Simulation summary

With LDA, we obtain for Ni3Pd (Fm-3m) a net magnetization of 0.5 μB per atom. In the lab, Ni0.75Pd0.25 (alloy, Fm-3m) shows a saturation moment per atom of 0.59 μB. Calculations on rock salt CaSe (#225) with HSE06@PBE yield a computed bandgap of 3.1 eV. In experiments on it, the band gap is 3.85 eV (NaCl type, single crystal, 2 K, indirect, X conduction band to Gamma valence band). Calculations on SrTiO3 (#38) with GGA-PBEsol (remark: without LO-TO splitting) yield a top zone-centre optical mode of 544 1/cm. Measurements on SrTiO3 (cubic perovskite, Pm-3m) find a highest zone-centre phonon of 546.1 cm⁻¹ (single crystal, 300 K, FTIR reflectivity). With HSE06@PBE, we obtain for Sn2GeSiO8 (#65) a computed Eg^dir of 3.282 eV. Calculations on SnTiO2S (Pmm2) (at 5 GPa) with GGA-PBEsol yield a computed bandgap of 0.0 eV. With r²SCAN, we obtain for TaSiC2 (#156) (ordered P3m1 structure with 12% unlike-atom pairs) (remark: doubtful: the average over energy may be far from the value at the Fermi level itself, and can even change the other way) a near-Fermi-level density of states (DOS, window half-width ≈ 0.4 eV) of 0.203 states/eV per atom. Calculations on In2TeS (Fmmm) with GGA-PBEsol yield an average volume per atom of 28 A^3/atom. Calculations on ThPd2Si2 (#139) (+2.4% equibiaxial strain in (001)) with r²SCAN yield an average volume per atom of 18 A^3/atom. Calculations on NiPd (R-3m) with GGA-PBEsol yield an average volume per atom of 13 A^3/atom. With GGA-PBE, we obtain for a 2D sheet of ordered TiSe1.5S0.5 an ionization potential (IP) of 6.2 eV. With GGA-PBE, we obtain for La2C3 (I-43d) a lattice parameter along the a axis of 8.817 Å, a ρ of 6.082 g/cc, a nearest-neighbor distance averaged over all atoms of 1.880 Å, a minimum first-shell coordination distance d_min of C of 1.330 Å and a maximum first-shell C–neighbour separation r_max of 1.330 Å. Measurements on La2C3 (I-43d) find a = 8.803 Å (Pu2C3 type, cubic) and a density of 6.08 g/cm³. Calculations on Ge3Si (P-4m2) (-1% uniaxial strain along [001]) with GGA-PBE (remark: without LO-TO splitting) yield a top zone-centre optical mode of 383 1/cm.